{"formula": "Ca2SF2", "sg": "P-3m1", "xc": "PET-MAD-S 1.6 (machine-learned potential)", "V/N [Å3/atom]": 17}
{"formula": "Co2AlSi2", "sg": "P-3m1", "xc": "WC", "mean density of states in a window of roughly ±0.4 eV centred on EF [states/eV per atom]": 0.330}
{"formula": "SnHgSe (11-20) surface", "sg": "P3m1", "case": "8.3 Å slab", "xc": "DFT-PBEsol", "specific surface energy [J/m²]": 0.3}
{"formula": "Pb2UTeO8 (001) surface", "sg": "P2_1/c", "case": "11.9 Å slab", "xc": "TASK", "electron affinity χ [eV]": 3.6}
{"formula": "Cd4KAs3", "sg": "R-3m", "case": "sulfur-for-arsenic substitution (8-fold site), 1/12 substitution", "xc": "DFT-PBEsol", "mean density of states in a window of roughly ±0.4 eV centred on EF [states/eV per atom]": 0.122}
{"formula": "V3CrSe8", "sg": "R-3m", "case": "sheet, 1 layer", "xc": "HSE03", "remark": "doubtful: the cells may be in different spin or electronic states, so their differences needn't come from the stated change", "net spin moment [μ_B/atom]": 0.5}
{"formula": "GaNiRuV", "sg": "I-4m2", "case": "manganese-for-nickel substitution, 1/8 substitution", "xc": "DFT-PBEsol", "mean density of states in a window of roughly ±0.4 eV centred on EF [states/eV per atom]": 0.754}
{"formula": "Mg2Zn3STe4", "sg": "R3m", "case": "(11-20) surface, 8.6 Å film", "xc": "DFT-r2SCAN", "calculated VBM–CBM gap [eV]": 2.5}
{"formula": "CuNiCo2 (100) surface", "sg": "I-4m2", "case": "5.3 Å slab", "xc": "MACE-MPA-0 (machine-learned potential)", "specific surface energy [J/m²]": 2.2}
{"formula": "FeRuCrGe", "sg": "R3m", "case": "neutral chromium-on-iron antisite defect, 32-atom supercell", "xc": "DFT-PBEsol", "remark": "doubtful: the moment doesn't fit the electron count, so bands are partly filled on this k-mesh", "cell spin magnetic moment [μ_B]": 0.814, "maximum site-projected spin moment [μ_B]": 1.941}
{"formula": "AuSr8As5", "sg": "I-4", "case": "calcium-for-strontium substitution (site 2 of 2), 1/16 substitution", "xc": "r²SCAN0", "calculated largest energy gap near the Fermi level [eV]": 2.313, "calculated energy separation between the highest filled and lowest empty states [eV]": 2.313}
{"formula": "InAgTe2", "sg": "P-4m2", "case": "neutral silver monovacancy, pure-element reservoirs, 32-atom supercell", "xc": "r²SCAN+D4", "ΔEf [eV]": 0.5}
{"formula": "Zn4SnPbTe8", "sg": "Amm2", "xc": "DFT-r2SCAN", "E_f [eV/atom]": -0.4}
{"formula": "YWN3", "sg": "C2/m", "case": "(010) surface, 3.6 Å film", "xc": "DFT-HSE06", "calculated VBM–CBM gap [eV]": 1.8}
{"formula": "Zn2Zr3Sc2", "sg": "R3m", "case": "gold-for-zinc substitution (next to 4 Sc, 3 Zn and 4 Zr), 1/8 substitution", "xc": "MACE-MPA-0 (machine-learned potential)", "ΔE_sub [eV]": -0.7}
{"formula": "AlGaS3", "sg": "Cmc2_1", "xc": "PBEsol+D3", "hole conductivity effective mass (directional harmonic mean) [m_0]": 1.241}
{"formula": "AgMgBa", "sg": "P4/nmm", "case": "neutral silver monovacancy, 24-atom supercell", "xc": "DFT (LDA)", "mean density of states in a window of roughly ±0.4 eV centred on EF [states/eV per atom]": 0.718}
{"formula": "Nb8CN4", "sg": "P4/mmm", "case": "chlorine-for-carbon substitution, 1/4 substitution", "xc": "TM", "mean density of states in a window of roughly ±0.4 eV centred on EF [states/eV per atom]": 0.603}
{"formula": "ordered Hf0.5Zr0.5TaSe4", "sg": "C2/m", "case": "two-dimensional crystal, layer count 2", "xc": "DFT-r2SCAN", "electron work function [eV]": 5.0}
{"formula": "TlGdSe2", "sg": "R-3m", "case": "mercury-for-thallium substitution, 1/7 substitution", "xc": "DFT-r2SCAN", "remark": "doubtful", "cell spin magnetic moment [μ_B]": 49, "maximum site-projected spin moment [μ_B]": 7.022}
{"formula": "As2Se5", "sg": "Fdd2", "case": "antimony-for-selenium substitution (next to 1 As and 1 Se), 1/20 substitution", "xc": "DFT-HSE06", "calculated energy separation between the highest filled and lowest empty states [eV]": 1.057}
{"formula": "PtSSe", "sg": "Pm", "case": "sheet, 2 layers", "xc": "r²SCAN+D3(BJ)", "electron affinity χ [eV]": 4.7}
{"formula": "2H-GaSb", "xc": "B3LYP", "calculated VBM–CBM gap [eV]": 0.9, "measured": "GaSb (P63mc): band gap = 0.84 eV (nanostructure, monochromated valence EELS onset)"}
{"formula": "ZrP2O6F2", "sg": "P-3", "case": "neutral fluorine self-interstitial, 33-atom supercell", "xc": "MVS", "remark": "doubtful: the moment doesn't fit the electron count, so bands are partly filled on this k-mesh", "calculated largest energy gap near the Fermi level [eV]": 5.197, "calculated energy separation between the highest filled and lowest empty states [eV]": 0.000}
{"formula": "InAgSe2 (11-20) surface", "sg": "R3m", "case": "6.5 Å slab", "xc": "HSE03", "remark": "doubtful: this k-mesh is coarse for a metal", "ionization potential (IP) [eV]": 5.8}
{"formula": "Zn2HgTe3", "sg": "Pm", "case": "aluminum-for-zinc substitution (site 4 of 4), 1/8 substitution", "xc": "DFT-HSE06", "remark": "doubtful", "ΔE_sub [eV]": 1.3}
{"formula": "ordered In0.25Al0.75P0.5Sb0.5 (11-20) surface", "sg": "R3m", "case": "10.5 Å slab", "xc": "DFT (LDA)", "ionization potential (IP) [eV]": 5.2}
{"formula": "Si11C3", "sg": "Cm", "xc": "DFT-HSE06", "mean density of states in a window of roughly ±0.4 eV centred on EF [states/eV per atom]": 0.072}
{"formula": "ordered CdS0.5Te0.5 (010) surface", "sg": "Pmc2_1", "case": "15.0 Å slab", "xc": "DFT-HSE06", "electron affinity χ [eV]": 4.2}
{"formula": "GeSiO4", "sg": "I-4", "case": "Sn substituting for Ge, 1 in 5", "xc": "DFT-r2SCAN", "lattice parameter a [Å]": 5.019, "c-axis lattice parameter [Å]": 7.496, "average bond length at the dopant site (4 nearest neighbors) [Å]": 1.930, "per-atom volume change ΔV/V0 [%]": 3.112}
{"formula": "PtIn5", "sg": "I4/mcm", "case": "(100) surface, 7.0 Å film", "xc": "DFT-HSE06", "remark": "doubtful: it includes the strain energy of another functional's geometry", "specific surface energy [J/m²]": 0.6}
{"formula": "VTiSi4 (001) surface", "sg": "C2/m", "case": "7.1 Å slab", "xc": "DFT-r2SCAN", "mean NN distance [Å]": 2.436, "slab thickness d between the centres of the outermost atoms [Å]": 5.457, "minimum interatomic distance [Å]": 2.329}